As measured, GaV4S8 (F-43m) has a bulk modulus of 116.3 GPa (single crystal, 295 K, single-crystal synchrotron X-ray diffraction in a diamond anvil cell). We ran r2SCAN+D3 on lacunar spinel GaV₄S₈ (F-43m, no. 216) and found that its compression modulus is 87 GPa.

In experiments on Tl2S (anti-CdI2 type), the formation enthalpy is -97 kJ/mol. We ran PBE on carlinite (Tl₂S) and found that its heat of formation is -0.3 eV atom⁻¹.

We ran optB88-vdW on Cu2CoSnS4 (I-42m) and found that its heat of formation is -0.4 eV atom⁻¹.

Measurements on Cu6Sn5 (C2/c) find a shear modulus of 32.68 GPa (293 K, from Young's modulus and Poisson's ratio measured in compression), a Young's modulus of 85.56 GPa (293 K, static compression test) and a Poisson's ratio of 0.31 (ultrasonic pulse-echo). We ran optB86b-vdW on Cu₆Sn₅ (C2/c, no. 15) and found that its G_iso is 38.2 GPa, its effective isotropic Young modulus Y is 99.9 GPa, its polycrystalline Poisson's ratio ν is 0.307, its C11 is 145 GPa, its C12 is 59.8 GPa and its C13 is 57.2 GPa.

When rock-salt YSb is calculated with BLYP, the C33 is 125 GPa, the C44 is 26.2 GPa and the C66 is 26.2 GPa.

Experimentally, Cr2GeC (P63/mmc) has a shear modulus of 80 GPa (211 MAX phase), a Young's modulus of 245 GPa and a Poisson's ratio of 0.29 (211 MAX phase). We ran r2SCAN0 on Cr₂GeC MAX phase and found that its G_iso is 102 GPa, its effective isotropic Young modulus Y is 255 GPa, its polycrystalline Poisson's ratio ν is 0.253, its C11 is 310 GPa, its C12 is 136 GPa and its C13 is 90.7 GPa.

When MnAl2O4 (Fd-3m) is measured, the shear modulus is 88.7 GPa (single crystal, Brillouin scattering), the C11 is 271.3 GPa (single crystal, Brillouin scattering) and the C12 is 164.8 GPa (single crystal, Brillouin scattering). When galaxite (MnAl₂O₄) is calculated with vdW-DF3-opt2, the G_iso is 76.3 GPa, the effective isotropic Young modulus Y is 202 GPa, the polycrystalline Poisson's ratio ν is 0.322, the C11 is 265 GPa, the C12 is 150 GPa and the C13 is 150 GPa.

Experimentally, LiF (Fm-3m) has a refractive index of 1.3832 (at 1500 nm, 296.75 K). When B1 LiF is calculated with PBE (remark: of the electrons alone, at long wavelengths), the RI is 1.43 and the birefringence Δn is 0.000.

In the lab, YNiC2 (Cm) shows a Debye temperature of 582 K (calorimetric, relaxation calorimetry). When YNiC₂ (Amm2, no. 38) is calculated with PBEsol, the longitudinal sound velocity is 7.20 km s⁻¹, the shear wave velocity is 4.19 km s⁻¹ and the characteristic Debye temperature Θ is 602 K.

Measurements on GaN (P63mc) find a band gap of 3.42 eV (wurtzite, 300 K). We ran G0W0@PBE on wurtzite GaN (with r2SCAN cell and atomic positions) and found that its calculated lowest direct bandgap is 3.27 eV.

Measurements on KGaSnSe4 (β, monoclinic) find a band gap of 1.73 eV (composition K0.996Ga1.038Sn0.963Se4). We ran PBE0 on KGaSnSe₄ (I222, no. 23) (based on the r²SCAN-rVV10 crystal structure) and found that its calculated VBM–CBM gap is 3.3 eV.

When KBiSe2 (R-3m) is calculated with r2SCAN, the cohesive energy is 2.97 eV atom⁻¹.